Simulation summary

RbC8 (Fddd) by PBE+D3 -> ΔEf -0.02 eV/atom; vs experimental value: formation enthalpy = -11.6 kcal/mol (298 K)
monoclinic neodymium orthophosphate (NdPO₄) (P2₁/c) by revPBE -> ΔEf -2.79 eV/atom; vs experimental value: formation enthalpy = -1965 kJ/mol (monazite, powder, 298.15 K, high temperature drop solution calorimetry)
Ba(IO3)2·H2O (C2/c) by rev-vdW-DF2 -> ΔEf -1.14 eV/atom; vs experimental value: formation enthalpy = -1337 kJ/mol for Ba(IO3)2(H2O) (monoclinic, 298 K)
weissbergite (thallium antimony sulfide) by GGA-PBE -> ΔEf -0.34 eV/atom
monoclinic Pb₂NbO₂(SeO₃)₂Cl (P2₁) by GGA-PBEsol -> ΔEf -1.48 eV/atom
CsCl-type CsBr (Pm-3m) by GGA-PBEsol -> ΔEf -1.78 eV/atom; vs experimental value: formation enthalpy = -395 kJ/mol, or -2.05 eV/atom (298 K)
defect chalcopyrite HgIn₂Te₄ by LAK -> ΔEf -0.39 eV/atom
orthorhombic NaV₂O₅ (sodium vanadium oxide) (Pmmn) by r²SCAN+U -> ΔEf -2.42 eV/atom